| Compound | Symmetry | System | experimental value | Method | Remark | Result |
|---|---|---|---|---|---|---|
| Bi₂₄Nb₂O₄₁ | P222 | - | - | HSE06 | - | calculated Eg (with SOC) 2.39 eV |
| Cu₂Al₂TeS₃ | C2 | temperature: 600, carriers: holes, doping: 19 | - | r2SCAN's bands with HSE06's correction to the gap (with spin-orbit coupling) | - | calculated Eg (with SOC) 2.37 eV |
| Ba₄Hf₃TiO₁₂ | Amm2 | - | - | HSE06 | - | calculated Eg (with SOC) 4.65 eV; calculated density 7.73 g/cm3; energy relative to the most stable decomposition products 2 meV/atom |
| half-Heusler TiPtGe | F-43m | temperature: 900, carriers: holes, doping: 19 | - | r2SCAN's bands with HSE06's correction to the gap (with spin-orbit coupling) | - | calculated Eg (with SOC) 1.50 eV |
| ilmenite-type lithium metaarsenate | R3̄ | temperature: 300, carriers: electrons, doping: 19 | - | r2SCAN's bands with HSE06+D3's correction to the gap (with spin-orbit coupling) | - | calculated Eg (with SOC) 6.26 eV |
| Tb₇Cu₃Te₁₂ | P31m | - | - | HSE06 | 4f levels left out | calculated Eg (with SOC) 0.76 eV |
| CuBS2 | I-42d | temperature: 600, carriers: electrons, doping: 19 | CuBS2 (I-42d): band gap = 3.61 eV (powder, UV-Vis diffuse reflectance) | r2SCAN's bands with HSE06's correction to the gap (with spin-orbit coupling) | - | calculated Eg (with SOC) 2.76 eV |
| tetradymite-type Bi2Te2Se | R-3m | temperature: 600, carriers: holes, doping: 19 | Bi2Te2Se (R-3m): band gap = 0.29 eV (maximum of Bi2Te3-Bi2Se3 solid solutions, near this composition) | r2SCAN | - | calculated Eg (with SOC) 0.19 eV |
| Th₂Se₅ | Pbcn | temperature: 600, carriers: holes, doping: 19 | - | r2SCAN's bands with HSE06's correction to the gap (with spin-orbit coupling) | - | calculated Eg (with SOC) 1.28 eV |
| ThPtSn | F-43m | temperature: 600, carriers: holes, doping: 19 | - | r2SCAN's bands with HSE06's correction to the gap (with spin-orbit coupling) | - | calculated Eg (with SOC) 0.94 eV |
| Y₃GaS₆ | Cmc2₁ | temperature: 900, carriers: electrons, doping: 19 | Y3GaS6 (Cmc21): band gap = 2.88 eV (powder, optical absorption edge) | r2SCAN's bands with HSE06's correction to the gap (with spin-orbit coupling) | - | calculated Eg (with SOC) 3.06 eV |
| MgCdZn2Te4 | I-4 | temperature: 300, bands: hse06, carriers: electrons, doping: 19 | - | derived from HSE06 and from r2SCAN's bands fitted to HSE06's (with spin-orbit coupling) | - | calculated Eg (with SOC) 2.04 eV |
| Au₂InGaO₄ | P3̄m1 | temperature: 600, carriers: holes, doping: 19 | - | r2SCAN | - | calculated Eg (with SOC) 0.06 eV |
| Ba₂NF | R3̄m | temperature: 300, carriers: electrons, doping: 19 | - | r2SCAN | - | calculated Eg (with SOC) 1.21 eV |
| Cs2CdSnTe4 | I-42m | - | - | derived from HSE06 and from r2SCAN's bands fitted to HSE06's (with spin-orbit coupling) | - | calculated Eg (with SOC) 1.32 eV |
| Pb₄Hf₃TiO₁₂ | Pm | - | - | r2SCANh | - | calculated Eg (with SOC) 3.67 eV; calculated density 9.60 g/cm3; energy relative to the most stable decomposition products 24 meV/atom |